r2SCAN+rVV10 run on gamma-trigermanium tetranitride finished: atomisation energy per atom = 4.63 eV/atom
BLYP run on cubic Laves phase ytterbium dialuminide finished: lattice constant a = 7.992 Å; vs expt.: a = 7.884 Å (powder XRD)
PBE0 run on defect chalcopyrite HgIn2Te4 (space group I-4, no. 82) finished: calculated Eg^dir = 1.90 eV; vs expt.: band gap = 0.86 eV (defect chalcopyrite (uncertain), 298 K)
HSE06+D3 run on gahnite (zinc aluminate) finished: calculated energy gap = 6.17 eV